With PBE, we obtain for rock-salt TiC (space group Fm-3m, no. 225) a volume of 10.2 Å³ per atom. In experiments on TiC (Fm-3m), the volume is 10.13 Å³/atom (diffraction).
Calculations on B2NP (space group R3m, no. 160) with PBE0 yield a theoretical smallest direct gap of 3.013 eV.
Calculations on LuScTa2O8 (space group C2, no. 5) with PBE yield a lowest optical phonon at the zone centre (negative if imaginary) of 98.55 cm⁻¹.
With PBE, we obtain for V3Zn3B (space group Fd-3m, no. 227) a formation energy of -0.13 eV per atom.
Calculations on Zr4MgGeC2 (space group P-6m2, no. 187) with PET-MAD-S 1.6 (machine-learned potential) yield an elastic constant C44 of 43.44 GPa.
Calculations on Cu3HgC (space group Pm-3m, no. 221) with MACE-MPA-0 (machine-learned potential) yield a shear modulus (Hill average) of 31.89 GPa, a Young's modulus (Hill average) of 87.73 GPa, an elastic constant C11 of 192.1 GPa, an elastic constant C12 of 80.24 GPa and an elastic constant C44 of 21.49 GPa.
Calculations on MoCoNiSi3 (space group R3m, no. 160) ((0001) plane strained biaxially by +0.8%) with PET-OMAD-S (machine-learned potential) yield an energy relative to the unstrained cell of 1.560 meV/atom and a mean in-plane stress, positive in tension of 1.901 GPa.
Calculations on a sheet of MoTe4Br (+2% uniaxial strain in its plane, at right angles to a shortest lattice vector, other dimensions held) with r2SCAN (remark: without LO-TO splitting) yield a highest zone-center phonon of 280 cm⁻¹.
Calculations on NbSiC2 (space group P3m1) with rSCAN yield a density of states within about 0.4 eV of the Fermi level of 0.338 states/eV per atom.
Calculations on WV2MoO10 (space group P-4, no. 81) (+2% strain along [100], no Poisson relaxation) with PBEsol yield a largest spin moment on one atom of 0.553 μB, an energy relative to the unstrained cell of 1.347 meV/atom and a uniaxial stress, positive in tension of 2.213 GPa.
Calculations on K4AgAuBi2 (space group C2/m, no. 12) ((100) plane strained biaxially by -0.5%) with r2SCAN yield a longest distance from Au to its first shell of neighbours of 2.763 Å and a strain normal to the (100) plane of 0.429 %.
With WC, we obtain for a sheet of GeTe (remark: doubtful) an electron effective mass of 0.11 electron masses.
Calculations on Au2MnSnS4 (space group I-42m, no. 121) with SCAN yield a density of states within about 0.2 eV of the Fermi level of 0.118 states/eV per atom, a spin polarisation near the Fermi level of 23.67 % and a largest spin moment on one atom of 4.203 μB.
With PBE+D3(BJ), we obtain for Cd5S4Te (space group R3m) (remark: doubtful: it includes the strain energy of another functional's geometry) a formation energy of -0.58 eV per atom.
Calculations on PbHfS3 (space group Pnma, no. 62) with PBE yield a theoretical smallest direct gap of 1.494 eV.
Calculations on BaPd2PAs (space group P4mm, no. 99) with PBE yield an elastic constant C33 of 75.85 GPa and an elastic constant C44 of 25.10 GPa.